Simulation summary

Crystal & Symmetry & Case & Functional & Result & measured \\
\hline
GeHfO$_4$ & P$\bar{4}$m2, No. 115 & - & PBE & formation energy -2.35 eV atom⁻¹ & - \\
KLaO$_6$Zr$_2$ & I$\bar{4}$2m, No. 121 & biaxial ε$_∥$ = -0.8%, (001) plane & revTPSS & hole conductivity effective mass (directional harmonic mean) 1.306 m_e & - \\
Ga$_3$InO$_6$ & R3, No. 146 & [0001] axis strained by -2.25%, remaining dimensions unchanged & PBEsol & calculated VBM–CBM gap 2.25 eV & In0.5Ga1.5O3 (alloy, monoclinic beta-Ga2O3 type (dominant), C2/m): band gap 4.55 eV (film) \\
SSe$_2$Sn$_2$Te & - & two-dimensional (2D) nanosheet & PW91 & calculated VBM–CBM gap 0.00 eV & - \\
F$_3$Sc & Pm$\bar{3}$m, No. 221 & - & r2SCAN & ν$_H$ 0.299; longitudinal acoustic velocity (polycrystalline average) 7.691 km/s; transverse acoustic velocity v$_T$ in polycrystalline form 4.116 km/s; Debye characteristic temperature from elastic data 537.5 K & - \\
Tl2TeCl6 & Fm-3m & +2% uniaxial strain along [001] & PBEsol & electron effective mass m* 0.44 m_e & - \\
H$_4$O$_3$Sr & Pmc2$_1$, No. 26 & biaxial ε$_∥$ = -1.6%, (100) plane & optB88-vdW & cell volume per atom 9.0 Å³ per atom & - \\
AlB$_3$N$_4$ & Pm, No. 6 & [100] axis strained uniaxially by -2% & GLLB-SC & calculated VBM–CBM gap 5.04 eV & - \\